{"formula": "Cu3TaS4", "sg": "I-42m", "xc": "GGA-PBEsol", "B0 [GPa]": 93}
{"formula": "TaAs", "sg": "Fdd2", "xc": "PET-OMAD-S (machine-learned potential)", "B0 [GPa]": 179}
{"formula": "ScLiS2", "sg": "R-3m", "case": "uniaxial strain ∥ [1-100]: +0.75%", "xc": "GGA-PBEsol", "B0 [GPa]": 59}
{"formula": "cubic BaF2", "sg": "Fm-3m", "xc": "PET-OMAD-S (machine-learned potential)", "B0 [GPa]": 63, "expt.": "bulk modulus = 58.4 GPa (298 K, adiabatic, from single-crystal elastic constants, ultrasonic)"}
{"formula": "Sc3LaP4", "sg": "Pm-3m", "xc": "DFT-LDA", "B0 [GPa]": 94}
{"formula": "B1 RbF", "xc": "GGA-PBEsol", "B0 [GPa]": 29, "expt.": "bulk modulus = 26.93 GPa (rock salt, single crystal, 300 K, isothermal, ultrasonic pulse)"}
{"formula": "ordered Mg0.5Zn0.5O", "sg": "P3m1", "xc": "PET-OMAD-S (machine-learned potential)", "B0 [GPa]": 128}
{"formula": "2H-SiC", "xc": "PET-OMAD-S (machine-learned potential)", "B0 [GPa]": 213, "expt.": "SiC (phase not stated): bulk modulus = 227 GPa"}
{"formula": "delafossite AgInO2", "sg": "R-3m", "case": "-1% biaxial strain in the (0001) plane", "xc": "GGA-PBEsol", "B0 [GPa]": 131}
{"formula": "B2 YZn", "sg": "Pm-3m", "xc": "PET-OMAD-S (machine-learned potential)", "B0 [GPa]": 59, "expt.": "bulk modulus = 64.2 GPa (single crystal, from single-crystal elastic constants)"}
{"formula": "defect chalcopyrite Ga2CdS4", "sg": "I-4", "case": "under 1.5 GPa", "xc": "GGA-PBEsol", "B0 [GPa]": 48}
{"formula": "rock-salt SnAs", "sg": "Fm-3m", "xc": "PET-OMat-S (machine-learned potential)", "B0 [GPa]": 66}
{"formula": "wurtzite AlN", "sg": "P63mc", "xc": "GGA-PBEsol", "B0 [GPa]": 202, "expt.": "bulk modulus = 207.9 GPa (hexagonal)"}
{"formula": "berndtite (SnS2)", "sg": "P-3m1", "case": "-1.6% (0001) biaxial strain", "xc": "PBE+D3(BJ)", "B0 [GPa]": 39, "expt.": "unstrained SnS2 (P-3m1): bulk modulus = 27.9 GPa"}
{"formula": "Ga4SbN3", "sg": "P-43m", "xc": "PET-OMAD-S (machine-learned potential)", "B0 [GPa]": 117}
{"formula": "ordered Ta0.5Nb0.5", "sg": "Pm-3m", "xc": "MACE-MPA-0 (machine-learned potential)", "B0 [GPa]": 174}